Simulation summary

With r2SCAN, we obtain for ordered Sr₀.₅Ca₀.₅RuO₃ (#121) (+1% axial strain in the [100] direction) an average volume per atom of 11.9 Å3/atom.

Calculations on ordered Sn₀.₂Ge₀.₄Si₀.₄ (#160) with PET-OMAD-S (machine-learned potential) yield an average volume per atom of 23.5 Å3/atom.

With SevenNet-l3i5 (machine-learned potential), we obtain for stannic oxide (#194) an average volume per atom of 29.8 Å3/atom. Experimentally, SnO2 (P42/mnm) has a volume of 11.92 Å³/atom (diffraction).

Calculations on Ba₈As₄OH₂ (#139) (-0.5% axial strain in the [001] direction) with SevenNet-0 (machine-learned potential) yield an average volume per atom of 31.9 Å3/atom.

Calculations on In2GaAlN4 (Pm) with PBE yield an average volume per atom of 13.4 Å3/atom.

With MACE-MPA-0+D3(BJ) (machine-learned potential), we obtain for Zr₂ScKO₆ (#38) an average volume per atom of 14.5 Å3/atom.

With PBE, we obtain for ordered Mg₀.₄Cd₀.₆O (#160) an average volume per atom of 15.2 Å3/atom.

With r2SCAN, we obtain for Au3In2 (P-3m1) (+2% biaxial strain in the (0001) plane) an average volume per atom of 21.7 Å3/atom.

With SevenNet-0 (machine-learned potential), we obtain for zinc-blende aluminium phosphide (#216) an average volume per atom of 20.8 Å3/atom.

Calculations on FeCrB₄ (#187) (-1% axial strain in the [1-100] direction) with PET-OMat-S (machine-learned potential) yield an average volume per atom of 7.8 Å3/atom.

Calculations on Mo₃Nb₂ (#12) (-1% axial strain in the [100] direction) with PBEsol yield an average volume per atom of 16.0 Å3/atom.

Calculations on Pt4GeSi3 (Pmc21) with SevenNet-0 (machine-learned potential) yield an average volume per atom of 16.0 Å3/atom.

With PET-OMat-S (machine-learned potential), we obtain for ordered Ge₀.₅Si₀.₅O₂ (#65) an average volume per atom of 8.9 Å3/atom.

Calculations on FeCoNi (P3m1) with PET-OMat-S (machine-learned potential) yield an average volume per atom of 11.1 Å3/atom.

Calculations on PdCoGe (#129) with PET-OMat-S (machine-learned potential) yield an average volume per atom of 13.9 Å3/atom.

Calculations on ZrRb₄Se₄ (#215) (biaxially strained by -2% in the (110) plane) with PBEsol yield an average volume per atom of 36.1 Å3/atom.